First-principles data

ZnBe<sub>3</sub>Cu<sub>4</sub> [P4/mmm, #123] by DFT-r2SCAN => crystallographic density D<sub>x</sub> 7.00 g/cm^3, energy relative to competing phases 10 meV atom⁻¹, cohesive energy 3.67 eV atom⁻¹, DOS at the Fermi level 0.24 per eV per atom
wurtzite ZnO [P63mc] by Boltzmann equation in r2SCAN => relative coherence contribution to the lattice thermal conductivity at 300 K (BTE, r2SCAN) 0.20 %, κ<sub>L</sub>,max/κ<sub>L</sub>,min at 300 K (r2SCAN, BTE) 1.14, lattice thermal conductivity along the least conductive direction at 300 K (BTE, r2SCAN) 46.37 W m⁻¹ K⁻¹, mean ratio of phonon line width to phonon frequency at 300 K (DFT-BTE, r2SCAN) 0.77 %, direction-averaged lattice contribution to the thermal conductivity at 300 K from Boltzmann transport theory at the r2SCAN level 48.57 W m⁻¹ K⁻¹, direction-averaged κ<sub>L</sub> (r2SCAN, 300 K, 20 nm grains) 10.9 W m⁻¹ K⁻¹ [observed: thermal conductivity 60 W/(m K) (ceramic, 298 K, 0.5% porosity)]
Li2Ni19Si6O32 [C2/m] by DFT-r2SCAN => bulk elastic modulus 208 GPa
CuSiP(11-20) surface [R3m, #160] by DFT-r2SCAN => IP 5.55 eV
Li<sub>3</sub>BC<sub>2</sub> [C2/m, #12] by DFT-r2SCAN => minimum plasma energy over polarizations 0.72 eV, ratio of the two largest principal plasma energies (smaller/larger) 1, flat-surface solar absorptance 31 %, visible light transmittance of a film 10 nm thick 84 %, quasi-static Q<sub>LSPR</sub> (−ε<sub>1</sub>/ε<sub>2</sub>) at 633 nm 4.65, reflectance R at λ = 633 nm 85 %
GaHg<sub>2</sub>CuTe<sub>4</sub> [Pmn2<sub>1</sub>, #31] by DFT-HSE06 => calculated E<sub>gap</sub> 0.64 eV
ErCl3 [C2/m] by DFT-r2SCAN => mean atomic volume 29.3 Å³ per atom
Si2ON2 [Aea2] by DFT-r2SCAN => mean atomic volume 11.4 Å³ per atom [observed: Si2ON2 (Cmc21): volume 11.81 Å³/atom (diffraction)]
OsB<sub>4</sub> [I4<sub>1</sub>/acd, #142] by DFT-HSE06 => net magnetic moment μ 0.00 Bohr magnetons per atom
Na<sub>2</sub>B<sub>14</sub>P<sub>2</sub>O<sub>4</sub>N<sub>15</sub>H<sub>3</sub> [P-1, #2] by r2SCAN+rVV10 => net magnetic moment μ 0.00 Bohr magnetons per atom
Ir<sub>2</sub>MnSe<sub>4</sub> [P2/m, #10] by DFT-r2SCAN => crystallographic density D<sub>x</sub> 9.47 g/cm^3, energy relative to competing phases 187 meV atom⁻¹, cohesive energy 4.29 eV atom⁻¹
Th2CH2 [P-3m1] by r2SCAN+D4 => calculated E<sub>gap</sub> 0.00 eV